DFT results

compound  symmetry  functional  result  measured
CsCuS3Zr  #63  vdW-DF3-opt2  cell parameter a 3.760 Å; length of lattice vector b 15.238 Å; c-axis length 9.789 Å  a = 3.781 Å (single crystal, 293 K, single-crystal X-ray diffraction, on the paper's own axes)
cubic GaMo4S8  -  r2SCAN-L  cell parameter a 9.803 Å  a = 9.74 Å (diffraction)
ferroelectric tin hypothiodiphosphate  -  r2SCANh  cell parameter a 6.586 Å; length of lattice vector b 7.585 Å; c-axis length 11.959 Å; β 123.93 deg  a = 9.378, b = 7.488, c = 6.513 Å (ferroelectric monoclinic Pn, Pn setting, x-ray diffraction, on the paper's own axes)
cubic calcium titanium oxide  #221  r2SCAN0  cell parameter a 3.827 Å  a = 3.85 Å (cubic perovskite, pseudocubic)